Computed values

MgBeSe2 (I-42d) was studied in r2SCAN, where its crystal density equals 3.72 g/cc, its E_compound − E_competing phases equals 44 meV/atom and its crystal binding energy relative to isolated atoms equals 3.80 eV/atom.

Within r2SCAN, HoRuSi (Pnma) is found to have a crystal density of 9.28 g/cc, an E_compound − E_competing phases of -22 meV/atom and a N(EF) of 0.74 per eV per atom.

Within r2SCAN, Sc₂RuZn₃ (P6₃/mmc, no. 194) is found to have a crystal density of 6.62 g/cc, an E_compound − E_competing phases of 36 meV/atom, a crystal binding energy relative to isolated atoms of 3.56 eV/atom and a N(EF) of 0.69 per eV per atom.

Within r²SCAN+rVV10 with independent particles and HSE06's gap, at long wavelengths, Ga₂Se₅ (I4/m, no. 87) (gap: HSE06, wavelength: 589, thickness: 500) is found to have a n(0) (IPA) of 3.17 and a zero-frequency birefringence at the independent-particle level of 0.701.

Ca(SH)I (P6₃mc, no. 186) was studied in r²SCAN+rVV10, where its magnetic moment per atom equals 0.00 Bohr magnetons per atom.

The (111̄) face of Ba₂SrMoO₆ (P2₁/c, no. 14) was studied in r2SCAN, where its surface energy per unit area equals 0.80 J/m².

Within r2SCAN, Cu2InAlSe4 (I-4) is found to have a degree of cancellation of the positive thermal expansivity contribution by negative-γ phonon modes at T = 300 K (r2SCAN meta-GGA) of 12 %, an orientationally averaged coefficient of linear thermal expansion αL at 300 K from fully quasiharmonic r²SCAN calculations of 9.6 ppm/°C, a maximum directional CTE α_max (r2SCAN, 300 K) of 9.8 ppm/°C, a lowest linear thermal expansion coefficient in any direction at 300 K (r2SCAN) of 7.6 ppm/°C and a minimum axial CTE at 300 K (r2SCAN) of 7.6 ppm/°C.

YInTe3 (R3m) was studied in r²SCAN+rVV10, where its m*_DOS,e equals 1.00 mₑ, its m*_DOS,h equals 1.53 mₑ, its minimum CB to CB+1 separation ΔE_min around the CBM equals 1.21 eV, its m*e along the lightest axis equals 0.39 mₑ, its maximum directional electron effective mass equals 0.41 mₑ and its energy of the lowest opposite-spin conduction state above the conduction band minimum equals 0.00 eV.

SnV₂O₆ (P4₂/mnm, no. 136) was studied in r2SCAN, where its atomic volume equals 10.5 Å^3/atom.

The (011) surface of Ta6Nb5Rh (Immm) was studied in PBEsol, where its WF equals 3.94 eV.

CaW2O6 (Pnma) was studied in HSE06, where its crystal density equals 7.27 g/cc and its E_compound − E_competing phases equals 107 meV/atom.

Within r2SCAN, the (110) surface of AgCd (Pm-3m) is found to have a WF of 4.41 eV.

As measured, Fe12As5 (R3) has a volume of 12.74 Å³/atom (diffraction). Fe₁₂As₅ (R32, no. 155) was studied in r²SCAN+rVV10, where its atomic volume equals 12.8 Å^3/atom.

Cr₂Ta₂O₁₁ (P2₁/m, no. 11) was studied in r²SCAN+U with the gap of HSE06, with independent particles, where its optical constant k of the film at 193 nm equals 1.24 and its optical constant n of the film at a wavelength of 193 nm equals 1.94.

Within r2SCAN, the (11-29) surface of Ca3Lu4O9 (R3) is found to have a surface energy per unit area of 1.31 J/m².

Within r²SCAN, from the optical spectrum, Pr2Cu5Al5 (Pmmm) is found to have a free-carrier plasma energy of 3.86 eV.

Within r²SCAN+rVV10, Cu3SbTe4 (C2/m) is found to have an atomic volume of 23.4 Å^3/atom.

Ag₂HgGeTe₃S (Cm, no. 8) was studied in r²SCANh, where its atomic volume equals 29.7 Å^3/atom.

KCuZrS3 (Cmcm) was studied in DD-RSH-CAM with spin-orbit coupling, where its calculated DD-RSH-CAM direct–fundamental gap difference Eg,dir − Eg equals 0.04 eV.

Within r2SCAN, Al4SiO8 (C2/m) is found to have a clamped-ion permittivity ε∞ computed with the r2SCAN functional of 2.91.

Within r²SCAN+rVV10, harmonic, MgB2O4 (C2/c) is found to have a lowest zone-centre optical mode frequency calculated with r2SCAN (negative if imaginary) of 235 cm^-1, a frequency of the top phonon branch at Γ at the r2SCAN level, ignoring LO-TO splitting of 1147 cm^-1, a r2SCAN frequency of the softest cell-doubling mode (imaginary shown as negative) of 109 cm^-1, a frequency of the most unstable phonon mode from r2SCAN (negative, or 0 if all modes are stable) of 0 cm^-1, a max. phonon freq. (r2SCAN) of 1290 cm^-1 and a r²SCAN mean phonon frequency of 628 cm^-1.

Within r2SCAN, the (0001) surface of Fe2Co2Al (R-3m) is found to have a WF of 4.14 eV.

Within r2SCAN, Ba₃Lu₄O₉ (R3, no. 146) is found to have a B0 of 120 GPa.

The (011) face of LaGeH (Pnma, no. 62) was studied in r2SCAN, where its surface energy per unit area equals 1.01 J/m².

CaInON (Pca2₁, no. 29) was studied in r2SCAN, where its lattice thermal conductivity along the a axis at 300 K from the Boltzmann transport equation with r2SCAN equals 15.93 W/m-K, its lattice thermal conductivity along the b axis at 300 K (BTE, r2SCAN) equals 11.79 W/m-K, its c-axis κ_lat at 300 K from first-principles Boltzmann transport (r²SCAN) equals 21.11 W/m-K, its thermal-conductivity-weighted median phonon mean free path at 300 K from r2SCAN BTE calculations equals 40.1 nm, its Tr(κL)/3 of the isotopically pure material at 300 K (BTE, r2SCAN functional) equals 16.46 W/m-K and its four-phonon contribution to the total scattering rate of heat-carrying phonons at 300 K (BTE, r2SCAN) equals 4.3 %.

Within ensemble Monte Carlo (on r²SCAN's valleys corrected by HSE06), HgAl₂S₄ (I4̄, no. 82) is found to have a relative decrease in electron velocity between the peak-velocity field and twice that field of 22 %, a peak drift velocity vp of electrons of 1.50 10⁷ cm/s, a field strength at which the electron drift velocity rises to 90% of its maximum of 99 kV/cm, an electron mobility parallel to the electric field (Monte Carlo) of 180 cm2/V·s, a field E_peak of maximum electron drift velocity of 140 kV/cm and an ensemble-averaged electron energy at a field strength of 20 kV/cm of 0.044 eV.

Within r²SCAN+rVV10, from the Fermi surface, Mg₆GaGe₂ (P6̄2m, no. 189) is found to have an average plasma frequency of 4.30 eV.

Within r²SCAN+rVV10, CsHoTe₂ (P6₃/mmc, no. 194) is found to have an atomic volume of 38.2 Å^3/atom.

Within HSE06, BaSm2CoO5 (Imm2) (remark: 4f moments left out) is found to have a magnetic moment per atom of 0.00 Bohr magnetons per atom.

Zn₂SnGeN₄ (Pmn2₁, no. 31) was studied in HSE06, where its phonon thermal conductivity along a at 300 K from the BTE with HSE06 force constants equals 49.07 W/m-K, its lattice thermal conductivity along the b axis at 300 K from the Boltzmann transport equation with HSE06 equals 41.26 W/m-K, its κL,c (300 K, BTE, HSE06) equals 49.13 W/m-K, its phonon mean-free-path at a normalised accumulated thermal conductivity of 0.5 at 300 K (Peierls–Boltzmann equation, HSE06) equals 387.6 nm, its mean lattice contribution to the thermal conductivity at 300 K with all elements monoisotopic (Boltzmann equation, HSE06) equals 50.05 W/m-K and its proportion of heat-carrying phonon scattering due to 4-phonon interactions at 300 K (Peierls-Boltzmann equation, HSE06 hybrid functional) equals 3.4 %.

Within r²SCAN+rVV10, the (112̄0) face of CdAl₄As₄Se (R3m, no. 160) is found to have an ionization energy of 5.68 eV.

In experiments on CaSiO3 (wollastonite, P-1), the thermal conductivity is 4.03 W/(m K) (polycrystal, 298 K, average over crystal orientations). CaSiO3 (C2/c) (temperature: 300) was studied in HSE06, where its largest eigenvalue of the κl tensor at 300 K (HSE06 + BTE) equals 6.10 W/m-K, its mean lattice contribution to the thermal conductivity at 300 K with all elements monoisotopic (Boltzmann equation, HSE06) equals 4.03 W/m-K, its proportion of heat-carrying phonon scattering due to 4-phonon interactions at 300 K (Peierls-Boltzmann equation, HSE06 hybrid functional) equals 11.6 %, its phonon mean-free-path at a normalised accumulated thermal conductivity of 0.5 at 300 K (Peierls–Boltzmann equation, HSE06) equals 6.3 nm, its phonon thermal conductivity along a at 300 K from the BTE with HSE06 force constants equals 3.19 W/m-K and its lattice thermal conductivity along the b axis at 300 K from the Boltzmann transport equation with HSE06 equals 2.79 W/m-K.